Computed values

1. tetragonal ordered LiCl0.75Br0.25 [P4/mmm]: DFT (PBEsol) energy of formation -1.5 eV per atom
2. orthorhombic Al1 Sb1 [Immm]: PET-OMAD-S (machine-learned potential) energy of formation 0.0 eV per atom [expt.: Al1 Sb1 (F-43m): formation enthalpy -12.034 kcal/mol, or -0.26092 eV/atom (298 K)]
3. monoclinic Co1 Ge2 Pt1 [P21]: MACE-MPA-0 (machine-learned potential) (remark: doubtful: it relaxed to a cell whose proportions differ from the given one's by over 8%) bulk modulus 99 GPa
4. orthorhombic Au1 Cl1 Te2 [Cmcm], at 1.5 GPa: DFT (r2SCAN) volume 26 Å³ per atom [expt.: Au1 Cl1 Te2 (Cmcm) at ambient pressure: volume 26.16 Å³/atom (diffraction)]
5. hexagonal Na1 Rb5 Se3 [P-62m]: DFT (PBEsol) hole mass (harmonic mean over directions) 0.674 m_e
6. cubic Hf1 S2 [Pa-3]: DFT (PBE) density 6.484 g/cm³, mean distance to the nearest neighbour 2.572 Å, lattice constant a 6.287 Å, shortest distance from Hf to another atom 2.572 Å [expt.: Hf1 S2 (P-3m1): density 6.03 g/cm³]
7. BaSnO2 [P4mm], -1.5% biaxial strain in the (001) plane: PBE+D3 calculated band gap 1.1 eV
8. Ge3Si [C2/m]: hybrid DFT (HSE06) calculated smallest direct gap 0.479 eV